Simulation summary

AgSiF6 in P-1 by PBE+D3(BJ) → E_form -2.31 eV/atom
ordered W0.75Mo0.25 in #65, (010) face, d_slab = 8.9 Å by WC → workfunction 5.00 eV
ordered Ga0.5Al0.5P0.5Sb0.5 in #17 by MACE-MPA-0 (machine-learned potential) → cell volume per atom 24.9 Å3/atom
MgCdZnTe3 in P3m1 by MACE-MPA-0 (machine-learned potential) → B_0 37 GPa
CSi2N4 in #11 by DFT-r2SCAN → calculated minimum direct energy gap 2.772 eV
Ni2InSb in Pmn21 by DFT-PBEsol → cell volume per atom 16.0 Å3/atom
ZrGeSi4N8 in #6 by DFT-PBEsol → average bond length from Ge to its 4 closest atoms 1.814 Å, average bond length from Zr to its 4 closest atoms 1.984 Å
orthorhombic dicobalt phosphide by PET-OMat-S (machine-learned potential) → cell volume per atom 10.7 Å3/atom [experiment: volume 10.92 Å³/atom (diffraction)]
NaSnP in #186, (11-20) face, d_slab = 5.9 Å by PET-OMat-S (machine-learned potential) → γ_surf 0.51 J/m^2
PdNiGe2 in Pmn21 by DFT-r2SCAN → average DOS within approximately ±0.4 eV of the Fermi level 0.313 states/eV per atom
Si2CO2 in #119, isolated sheet, 1-layer slab by DFT (LDA) → cleavage energy E_cl 0.24 J/m^2
C54 titanium disilicide, (100) face, d_slab = 4.8 Å by DFT-PBEsol → workfunction 3.95 eV [experiment: TiSi2 (Fddd): work function 3.95 eV]
AlOCl in Pmmn, sheet, 1 layer by HSE06@PBE → ionization potential 8.86 eV
GaAl2AsSb2 in P3m1, Sn substituting for Sb (next to 1 Al and 3 Ga), 1 in 8 by DFT-PBE → length of lattice vector a 4.270 Å, c lattice constant 10.58 Å, average bond length at the dopant site (4 nearest neighbors) 2.648 Å, relative change in volume per atom -0.004 %
B2 IrAl in Pm-3m, (110) surface, 10.6 Å film by DFT-PBEsol → average DOS within approximately ±0.2 eV of the Fermi level 0.324 states/eV per atom
ordered Hf0.5Zr0.5O2 in #4, (001) face, d_slab = 10.6 Å by MACE-MPA-0 (machine-learned potential) (remark: doubtful: the cells may differ in a second way, such as a distortion that only some of them made, so their differences needn't come from the stated change) → γ_surf 2.32 J/m^2
Ti2NbWCo8 in #25, neutral Ti vacancy defect (next to 12 Co, 2 Nb and 2 Ti), simulation box of 24 atoms by DFT-PBEsol → average displacement of first-nearest-neighbor atoms away from the defect site -0.025 Å, maximum displacement of a host atom from its unrelaxed position 0.278 Å
Ti8C5 in #166, Hf on the Ti site (3-fold site), 1 out of 16 by DFT-PBE (remark: doubtful: the average over energy may be far from the value at the Fermi level itself, and can even change the other way) → average DOS within approximately ±0.4 eV of the Fermi level 0.510 states/eV per atom
Hf5CN4 in #71 by DFT-PBE → average DOS within approximately ±0.4 eV of the Fermi level 0.269 states/eV per atom
InGaTe2 in P-6m2, neutral In-on-Te antisite (next to 3 Ga), 32-atom cell by DFT (LDA) (remark: doubtful: the moment doesn't fit the electron count, so bands are partly filled on this k-mesh) → net μ_spin per cell 0.551 μB, largest on-site spin moment 0.160 μB
Al6AsP2Sb3 in #8 by r²SCAN+rVV10 (remark: doubtful: it includes the strain energy of another functional's geometry) → mixing enthalpy with respect to R3m Al2AsSb and R3m Al2PSb -0.472 meV/atom
wurtzite CdSe in P63mc, (10-10) surface, 15.2 Å film by DFT-r2SCAN → calculated minimum direct energy gap 1.454 eV [experiment: bulk CdSe (P63mc): band gap 1.8 eV (295 K)]
VMoWNbO8 in #47 by DFT-r2SCAN (remark: doubtful) → average bond length from Mo to its 6 closest atoms 2.013 Å
hexagonal lanthanum oxide, (001) face, d_slab = 6.0 Å by DFT-HSE06 → calculated minimum direct energy gap 5.291 eV [experiment: La2O3 (C-form, Ia-3): optical gap 5.6 eV (film, onset of strong absorption, UV absorption edge)]
ordered Ga0.5Al0.5N in #156, (11-20) face, d_slab = 7.9 Å by HSE06@PBE → ionization potential 6.58 eV
ordered K2Se0.5Te0.5 in #166 by DFT-PBEsol → elastic tensor component C33 26.25 GPa, elastic tensor component C44 8.26 GPa
ordered In0.4Ga0.4Al0.2Sb in #5, Pb on the Ga site (site 2 of 2), 1 out of 6 by DFT-r2SCAN → length of lattice vector a 6.367 Å, cell parameter along the b axis 31.87 Å, c lattice constant 4.506 Å, average bond length at the dopant site (4 nearest neighbors) 2.962 Å, relative change in volume per atom 2.737 %
GdYN2 in #123 by SevenNet-0 (machine-learned potential) → lowest zone-centre optic mode frequency (negative when imaginary) 131.7 1/cm
ordered Hf0.25Zr0.25Ti0.5O2 in #44 by PBE0 (remark: doubtful: it includes the strain energy of another functional's geometry) → mixing enthalpy with respect to I41md ZrTiO4 and I41md HfTiO4 0.424 meV/atom
ZrSnTe4 in #12 by DFT (LDA) → average DOS within approximately ±0.4 eV of the Fermi level 0.513 states/eV per atom
Cu3Au-type HfRh3, neutral interstitial H, 32-atom supercell, Rh-rich conditions by TPSS (remark: doubtful: it includes the strain energy of another functional's geometry) → energy of formation -0.45 eV
Co3Se4 in C2/m, (001) surface, 5.3 Å film by DFT-PBEsol → magnetic moment per atom 0.15 μB/atom